{"formula": "BaMgSn2Se6", "sg": "P-1, no. 2", "xc": "DFT-r2SCAN", "volume [Å³ per atom]": 34}
{"formula": "GaSi3", "sg": "P-3, no. 147", "xc": "DFT-r2SCAN", "volume [Å³ per atom]": 20}
{"formula": "Bi2PdHfO6", "sg": "P1", "xc": "r²SCAN+rVV10", "volume [Å³ per atom]": 15}
{"formula": "Sc6Mn3Ni6Ir2Ga", "sg": "P-3m1", "xc": "DFT-r2SCAN", "volume [Å³ per atom]": 15}
{"formula": "MgHg3O4", "sg": "Pmc2_1, no. 26", "xc": "r²SCAN+rVV10", "volume [Å³ per atom]": 15}
{"formula": "ZrTi3Mo2Fe12", "sg": "P-62m, no. 189", "xc": "DFT-r2SCAN", "volume [Å³ per atom]": 13}
{"formula": "Sr3O2", "sg": "Fddd, no. 70", "xc": "DFT-r2SCAN", "volume [Å³ per atom]": 23}
{"formula": "TmNiP", "sg": "P6_3/mmc, no. 194", "xc": "DFT-r2SCAN", "volume [Å³ per atom]": 16}
{"formula": "marcasite-type manganese diantimonide", "sg": "Pnnm, no. 58", "xc": "DFT-r2SCAN", "volume [Å³ per atom]": 24}
{"formula": "CaB4O7", "sg": "P41212", "xc": "DFT-HSE06", "volume [Å³ per atom]": 8}
{"formula": "Ba3Ir2O9", "sg": "R-3m", "xc": "DFT-r2SCAN", "volume [Å³ per atom]": 14}
{"formula": "Li2MgAs2", "sg": "Cmc2_1, no. 36", "xc": "r²SCAN+rVV10", "volume [Å³ per atom]": 19}
{"formula": "MnFeSe2I", "sg": "P21/m", "xc": "r²SCAN+rVV10", "volume [Å³ per atom]": 26}
{"formula": "Ti2NiB3", "sg": "Pmmm", "xc": "DFT-r2SCAN", "volume [Å³ per atom]": 9}
{"formula": "ZrTaV2Se6", "sg": "P-3c1, no. 165", "xc": "r²SCAN+rVV10", "volume [Å³ per atom]": 21}
{"formula": "BaLaGaTcO6", "sg": "R3", "xc": "DFT-HSE06", "volume [Å³ per atom]": 12}
{"formula": "ζ-divanadium pentoxide", "sg": "C2/m, no. 12", "xc": "DFT-r2SCAN", "volume [Å³ per atom]": 12, "experiment": "V2O5 (Pmmn): volume 12.80 Å³/atom (292 K, diffraction)"}
{"formula": "HfMoRu", "sg": "Cmcm, no. 63", "xc": "DFT-r2SCAN", "volume [Å³ per atom]": 17}
{"formula": "SrTeF6", "sg": "Pna2_1, no. 33", "xc": "DFT-r2SCAN", "volume [Å³ per atom]": 16}
{"formula": "BaCuFeF6", "sg": "R-3m, no. 166", "xc": "r²SCAN+U", "volume [Å³ per atom]": 16}
{"formula": "V3Fe3Sn4", "sg": "P-1", "xc": "DFT-r2SCAN", "volume [Å³ per atom]": 17}
{"formula": "Y2ScO3N", "sg": "R3m, no. 160", "xc": "DFT-r2SCAN", "volume [Å³ per atom]": 15}
{"formula": "WSi", "sg": "P2_13, no. 198", "xc": "DFT-r2SCAN", "volume [Å³ per atom]": 14}
{"formula": "Ce2CoSe4", "sg": "Pc, no. 7", "xc": "DFT-r2SCAN", "volume [Å³ per atom]": 26}